Simulation summary

[HSEsol] GaP (gallium(III) phosphide) (#166): calculated bandgap = 1.41 eV; vs measured: GaP (F-43m): band gap = 2.24 eV (p-type)
[r2SCAN] ZrTiO4 (P21/m): calculated bandgap = 3.28 eV; vs measured: ZrTiO4 (alloy, Pbcn): band gap = 3.65 eV (diffuse reflectance at room temperature)
[WC] NiIn3 (P63/mmc): calculated bandgap = 0.00 eV
[r2SCAN+rVV10] Ag3CsO2 (#164), (0001) biaxial strain, ε = +1.6%: calculated bandgap = 1.59 eV
[PBEsol] LaYAl2O6 (R32), -0.8% biaxial strain in the (0001) plane: calculated bandgap = 4.55 eV
[PBE0@PBE] ZrHf2S6 (#148): calculated bandgap = 2.38 eV
[HSE06] Y2AuAgO4 (#187): calculated bandgap = 3.61 eV
[PBE] hcp technetium, pressurized to 10 GPa: calculated bandgap = 0.00 eV; vs measured: Tc (P63/mmc) at ambient pressure: band gap = 0 eV (a metal, no gap)
[PBEsol] Al2Ti4CN (#164), (10-10) biaxial strain, ε = -3.6%: calculated bandgap = 0.00 eV
[PBE] GaAlSb2 (R3m), -3% biaxial strain in the (0001) plane, other dimensions held: calculated bandgap = 0.52 eV
[PBEsol] NiCo3Fe4 (#123), +2.25% [100]/[001] shear strain: calculated bandgap = 0.00 eV
[PBE] CaF2 (Pnma), -3% uniaxial strain along [010]: calculated bandgap = 7.84 eV; vs measured: unstrained CaF2 (Fm-3m): band gap = 12.6 eV
[HSE06] Mo4Se5Te3 (#6): calculated bandgap = 1.07 eV
[HSE06@PBE] ZnSnF6 (zinc hexafluorostannate) (#6), (100) biaxial strain, ε = +1%: calculated bandgap = 4.01 eV
[HSE06] C (carbon) (#69), +2% strain along the [100] axis, no transverse cell relaxation: calculated bandgap = 0.00 eV; vs measured: unstrained C (phase not stated): band gap = 5.4 eV
[PBE] SnTaCa2O6 (#123), pressurized to 5 GPa: calculated bandgap = 0.00 eV
[PBEsol] PbPt2O3 (Cmmm), on the lattice of PbPd2O3: calculated bandgap = 0.00 eV
[PBEsol+D3(BJ)] AgLiBi2O6 (R3): calculated bandgap = 0.00 eV
[PBE+D3(BJ)] PtHfS2Se2 (#156), +2% strain along the [1-100] axis, no transverse cell relaxation: calculated bandgap = 0.32 eV
[HSE03] Sn4S5Se3 (P3m1), +3% biaxial strain in the (0001) plane, other dimensions held: calculated bandgap = 0.97 eV; vs measured: unstrained SnS1.25Se0.75 (alloy, P-3m1): optical gap = 1.71 eV (300 K, piezoreflectance)
[PBE0] CdZnTe2 (R3m): calculated bandgap = 2.41 eV
[PBE0@PBE] ZnHgS2 (#8), (010) biaxial strain, ε = +1.5%: calculated bandgap = 1.98 eV
[PBEsol] Ge2SiN4 (#6): calculated bandgap = 2.63 eV
[r2SCAN] Cr2Ca2O5 (#55), (001) biaxial strain, ε = +2% (remark: not the ground state; doubtful: the gap is so narrow that the bands may be crossed or inverted): calculated bandgap = 0.04 eV